First-principles data

The (100) facet of GeSc₂SeTe₃ (space group Imm2) (8.7 Å thick film) was studied in PBE, where its E_surf equals 0.2 J/m^2. A tellurium-for-sulfur substitution in ordered Ta₂Se₀.₅S₀.₅ (space group P4mm) (substituted fraction x = 1/4) was studied in PBEsol, where its N(E) within ~0.4 eV of E_F equals 0.551 states/eV per atom. Within AM05, a phosphorus-for-boron substitution in perovskite-type LaRh₃B (substituted fraction x = 1/8) (remark: doubtful: it includes the strain energy of another functional's geometry) is found to have a substitutional energy of -0.4 eV. Ta substituting for Ti in rock-salt TiC (space group Fm-3m) (1 in 16) was studied in AM05 (remark: doubtful: it includes the strain energy of another functional's geometry), where its substitutional energy equals -0.1 eV. Nb₂Cd₃Sb₄ (space group P4̄3m) was studied in PET-OMAD-S (machine-learned potential), where its cell volume per atom equals 28 A^3/atom. The (001) facet of PdTe₂ (space group Pa3̄) (13.4 Å thick film) was studied in PBE, where its WF equals 4.5 eV. The (010) surface of In2GaAl2As5 (space group Cm) (8.3 Å film) was studied in PBEsol, where its calculated E_g^dir equals 1.270 eV. PdIn₂ (space group I4/mmm) was studied in r2SCAN, where its cell volume per atom equals 20 A^3/atom. Within PBE+D3(BJ), a neutral Te-on-Mo antisite (next to 6 S) in Mo2S2SeTe (space group P3m1) (24-atom cell) is found to have an average displacement of first-nearest-neighbor atoms away from the defect site of 0.132 Å and a largest displacement magnitude among host-lattice atoms of 0.142 Å. VSi₂ (space group P3₁12) was studied in WC, where its N(E) within ~0.4 eV of E_F equals 0.462 states/eV per atom. Within HSE06@PBE, a 2D form of AsPS₃ (space group P2₁/c) (2-layer-thick film) is found to have an electron affinity χ of 3.6 eV. The (100) facet of NaAlGe (space group P4/nmm) (10.5 Å thick film) was studied in PBE+D3(BJ), where its WF equals 3.5 eV. Within PBEsol, the (112̄0) facet of CdGePAs (space group R3m) (4.1 Å thick film) is found to have a calculated E_g^dir of 1.103 eV. When SnSSe (alloy, P-3m1) is measured, the band gap is 1.59 eV (nanostructure, diffuse reflectance). Within r2SCAN+rVV10, an iodine-for-selenium substitution in SnSSe (space group P2/m) (substituted fraction x = 1/8) is found to have a calculated largest eigenvalue gap in the neighborhood of the Fermi level of 0.894 eV and a calculated E_LUMO − E_HOMO of 0.000 eV. Within PET-OMat-S (machine-learned potential), W₂P₃N (space group Cm) is found to have a cell volume per atom of 15 A^3/atom. As measured, Zr (P63/mmc) has a band gap of 0 eV (a metal, no gap). Zr (space group Fm3̄m) was studied in LDA, where its calculated bandgap energy equals 0.0 eV. A neutral antimony monovacancy (site 1 of 2) in ordered BiSbS₀.₅Te₂.₅ (space group Cm) (30-atom supercell, elemental reference states) was studied in LDA (remark: doubtful: it includes the strain energy of another functional's geometry), where its E_form equals 2.7 eV. Within SevenNet-0 (machine-learned potential), HfCoB (space group P6̄2m) is found to have a cell volume per atom of 12 A^3/atom. The (0001) facet of gray antimony (Sb) (7.4 Å thick film) was studied in PBEsol, where its E_surf equals 0.3 J/m^2. In experiments on YNbO4 (C2/c), the optical gap is 4.4 eV (at an unstated temperature, from Tauc plots of transmittance, on a single crystal). YNbO4 (space group P2/c) was studied in HSE06@PBE, where its calculated E_g^dir equals 5.741 eV. Within LDA, Mn₂CoIrSi₂ (space group Pmc2₁) is found to have a ΔE_f of -0.4 eV per atom. Within r2SCAN, a (001) film of W2Mo (about 14 Å thick, with Ru for the outermost W) is found to have a WF of 4.3 eV. Within r2SCAN, W2MoSi6 (space group C2/m) is found to have a cell volume per atom of 13 A^3/atom. A sheet of WS2 (space group P63/mmc) (2 layers) was studied in LDA, where its energy of cleavage equals 0.2 J/m^2.